First-principles data

According to PBEsol, trigonal SrMgAu$_{2}$Sn$_{2}$ (P$\bar{3}$m1, no. 164) (in the SrMgAu$_{2}$Ga$_{2}$ lattice) has an average DOS within approximately ±0.2 eV of the Fermi level of 0.355 states/eV per atom.

According to PET-OMat-S (machine-learned potential), monoclinic Hg$_{3}$Zn$_{3}$SeS$_{3}$Te$_{2}$ (Cm, no. 8) has a G$_{Hill}$ of 18.47 GPa, an E$_{VRH}$ of 48.97 GPa, a largest normal-mode wavenumber at the simulation cell's Brillouin-zone center of 279.9 cm-1, an enthalpy of mixing ΔH$_{mix}$ from the Cm end members Hg$_{3}$Zn$_{3}$Se$_{4}$Te$_{2}$ and Hg$_{3}$Zn$_{3}$S$_{4}$Te$_{2}$ of 0.098 meV atom⁻¹, a ν$_{H}$ of 0.326 and a longitudinal acoustic velocity (polycrystalline average) of 3.379 km/s.

According to HSE06, PbTi4O9 (C2) has a computed band gap of 4.32 eV.

According to r2SCAN-L, tetragonal CuAu$_{2}$InSb$_{2}$ (P$\bar{4}$m2, no. 115) (in the AgAu$_{2}$InSb$_{2}$ lattice) has an average DOS within approximately ±0.2 eV of the Fermi level of 0.383 states/eV per atom.

According to PBEsol+D3(BJ), tetragonal magnesium indium selenide (P$\bar{4}$2m, no. 111) has an E$_{f}$ of -0.68 eV atom⁻¹.

According to PBEsol, tetragonal ScSi$_{2}$NbO$_{8}$ (I$\bar{4}$m2, no. 119) has a mean atomic volume of 10.4 A^3/atom.

At the PBEsol level, tetragonal SrY$_{3}$Zn$_{2}$ (P4/mmm, no. 123) shows an elastic stiffness coefficient c$_{33}$ of 58.73 GPa, an elastic stiffness coefficient c$_{44}$ of 24.99 GPa, an intraband plasma frequency ω$_{p}$ (isotropic average) of 2.816 eV, a Drude ħω_p (ab-plane component) of 3.275 eV, a Drude plasma energy ħω_p along the c axis of 1.526 eV and a mean ρ$_{0}$ × λ over crystal directions of 15.63 10⁻¹⁶ Ω m².

At the PBEsol level, orthorhombic NbCu$_{2}$ (Immm, no. 71) shows a crystal density of 9.028 g/cm^3, a mean nearest-neighbour distance of 2.601 angstrom, a unit-cell edge length a of 2.607 angstrom, a lattice constant b of 3.940 angstrom, a lattice parameter c of 7.878 angstrom and a mean distance d$_{avg}$ of the 12 nearest atoms from the Cu site of 2.672 angstrom.

At the PBEsol level, rhombohedral ordered In$_{0.5}$Ga$_{0.5}$Sb (R3m, no. 160) shows an average DOS within approximately ±0.2 eV of the Fermi level of 0.041 states/eV per atom.

According to PBEsol, ZnHg3Te4 (P-43m) has an E$_{f}$ of -0.20 eV atom⁻¹.

According to PET-OMat-S (machine-learned potential), monoclinic CsNa$_{2}$TlCl$_{4}$ (P2/m, no. 10) has a mean atomic volume of 30.5 A^3/atom.

At the PBEsol level, LaInSe3 (P21/m) shows a computed band gap of 0.77 eV.

At the LDA level, chalcopyrite ZnGeAs2 (I-42d) (-3% uniaxial strain along [100]) shows a lowest zone-center optical phonon frequency (negative if imaginary) of 65.68 cm-1.

At the PET-MAD-S 1.6+D3(BJ) (machine-learned potential) level, MgHgSiGeP4 (I-4) shows a Debye temperature (elastic) of 345.5 K.

According to BEEF-vdW, monoclinic LaAu$_{3}$Ge (Cm, no. 8) (remark: doubtful: it relaxed to a cell whose proportions differ from the given one's by over 8%) has an E$_{f}$ of -0.54 eV atom⁻¹.

At the LDA+U level, 3R-copper indium oxide (remark: without LO-TO splitting) shows a highest Γ-point phonon frequency of 681 cm-1. When CuInO2 (R-3m) is measured, the highest zone-centre phonon is 678 cm⁻¹ (3-layer polytype, powder, Raman).